Computed values

crystal & symmetry & system & theory & remark & result & experiment \\
\hline
ordered Ga$_{0.5}$Al$_{0.5}$S & P-6m2, No. 187 & - & r2SCAN+D3(BJ) & - & elastic tensor component C$_{13}$ 9.79 GPa; elastic tensor component C$_{33}$ 34.28 GPa; elastic tensor component C$_{44}$ 10.53 GPa; ν (Hill average) 0.237 & - \\
Sr2CoO3Cl & P4/nmm & no spin & r2SCAN+rVV10 & - & volume per atom 14.8 A^3/atom & Sr2CoO3Cl (P4/nmm): volume = 15.22 Å³/atom (diffraction) \\
V$_4$WC$_4$N & R-3m, No. 166 & - & optB86b-vdW & - & density of electronic states g(E) within roughly 0.2 eV on either side of the Fermi level 0.530 states/eV per atom & - \\
C$_6$H$_2$B$_2$Cl$_2$Se$_4$ & P-1, No. 2 & at 2 GPa & HSE06+D3 & doubtful & m$_h$* (harmonic average over directions) 2.025 m_e & - \\
MoCoPt$_6$ & P4/mmm, No. 123 & - & MACE-MPA-0 (machine-learned potential) & not the ground state & ΔE$_f$ -0.15 eV per atom & - \\
Cd$_2$Pb & Fm-3m, No. 225 & - & vdW-DF-cx & - & volume per atom 28.6 A^3/atom & - \\
Sc2SSe2 & I41md & at 2 GPa & PET-OMat-S (machine-learned potential) & - & volume per atom 30.9 A^3/atom & - \\
SrNi$_2$P$_2$ & I4/mmm, No. 139 & +1.2% biaxial strain in the (110) plane & rMS-RPBEl & - & volume per atom 17.3 A^3/atom & - \\
Sc$_2$IrCoGa$_4$ & Amm2, No. 38 & +1% biaxial strain in the (001) plane & SCAN+rVV10 & - & density of electronic states g(E) within roughly 0.2 eV on either side of the Fermi level 0.611 states/eV per atom & - \\
ordered Mg$_{0.5}$Cd$_{0.5}$Te & Amm2, No. 38 & - & revM11 & - & calculated bandgap energy 6.28 eV & - \\
HfRhP & Pnma & +3% biaxial strain in the (001) plane & PBEsol & - & volume per atom 15.3 A^3/atom & - \\
V$_2$Se & P4/nmm, No. 129 & +0.8% uniaxial strain along [001] & r2SCAN+D3(BJ) & - & density of electronic states g(E) within roughly 0.2 eV on either side of the Fermi level 0.758 states/eV per atom; strain energy E$_s$ 0.308 meV per atom; applied uniaxial stress (σ > 0 for tension) 0.738 GPa & - \\
Zn2In2As2SeS & Pm & +2.25% shear strain between [100] and [010] & PBEsol & - & reflectance at 589 nm 33.83 %; refractive index at 589 nm 3.677; imaginary part of the refractive index at 589 nm 0.595; refractive index at 193 nm 1.589; imaginary part of the refractive index at 193 nm 2.198 & - \\
Sc$_2$In$_2$P$_3$F$_3$ & C2, No. 5 & -3% uniaxial strain along [010] & PET-MAD-S 1.6 (machine-learned potential) & - & volume per atom 20.4 A^3/atom & - \\
V$_2$CrFe & Fm-3m, No. 225 & on the lattice of V2MoFe & BLYP & doubtful & average Fermi velocity 2.191 10⁵ m/s & - \\
In2Se5 & Cc & -3% uniaxial strain along [100] & r2SCAN+D3(BJ) & - & longest In–X distance (X = first-shell neighbor) 2.736 Å; average Poisson strain 0.747 % & - \\
Hf$_5$Mn$_4$Ru & P4/mmm, No. 123 & - & HSE06 & doubtful: it relaxed to a cell whose proportions differ from the given one's by over 8% & net spin moment 0.80 μB/atom & - \\
Sr$_4$Ti$_4$O$_{11}$ & Amm2, No. 38 & - & PBEsol & - & volume per atom 12.5 A^3/atom & - \\
Ga$_2$BPAs$_2$ & Imm2, No. 44 & +3% biaxial strain in the (001) plane, other dimensions held & WC & - & calculated E$_g$^dir 0.576 eV & - \\
Ca2Sc2O5 & P4/mmm & - & PBEsol & doubtful & m$_h$* (harmonic average over directions) 1.119 m_e & - \\
Sc$_4$FeSeS$_2$ & P2/m, No. 10 & - & PBEsol & - & bulk modulus K 90 GPa & - \\
ErAgTe2 & P-421m & at 2 GPa & PBEsol & - & lattice constant a 6.802 Å; ρ$_{calc}$ 8.199 g/cc; mean NN distance 2.856 Å; distance from silver to the closest atom in its first coordination shell 2.832 Å; longest Ag–X distance (X = first-shell neighbor) 2.832 Å; relative volume change -5.018 % & ErAgTe2 (tetragonal, AgGdTe2 type, P-421m) at ambient pressure: density = 7.6 g/cm³ (single crystal, X-ray) \\
MgVCo4Ga2 & P4/mmm & - & r²SCAN & - & ΔE$_f$ -0.20 eV per atom & - \\
TaAl$_5$ & R32, No. 155 & - & PBEsol & - & volume per atom 16.0 A^3/atom & - \\
W4NbMo5 & P4/mmm & on the lattice of Ta4NbMo5 & LDA & doubtful & density of electronic states g(E) within roughly 0.2 eV on either side of the Fermi level 0.629 states/eV per atom & - \\
MgIr$_2$Ga$_2$ & P4/mbm, No. 127 & - & LDA & - & ΔE$_f$ -0.46 eV per atom & - \\
Ca2YTe3 & P-3m1 & - & LDA & doubtful: it includes the strain energy of another functional's geometry & ΔE$_f$ -1.58 eV per atom & - \\
CaV2S4 & Pnma & - & r²SCAN & - & ΔE$_f$ -1.54 eV per atom & - \\
ordered YSc$_{0.5}$Al$_{0.5}$N$_2$ & C2/m, No. 12 & - & r²SCAN & - & lattice constant a 10.76 Å; lattice parameter b 3.254 Å; lattice parameter c 5.695 Å; ρ$_{calc}$ 5.165 g/cc; mean NN distance 2.253 Å; lattice angle β of the conventional cell 99.37 ° & - \\
cubic Hf3N4 & I-43d & +2.4% uniaxial strain along [111], other dimensions held & r²SCAN & - & m$_e$* 0.41 m_e & - \\
C4H8N2S2 & C2/c & at 4 GPa & PBEsol+D3(BJ) & - & m$_e$* 1.71 m_e & - \\
Si$_2$GeC$_3$ & Cm, No. 8 & +0.8% biaxial strain in the (100) plane & r²SCAN & - & calculated E$_g$^dir 2.001 eV & - \\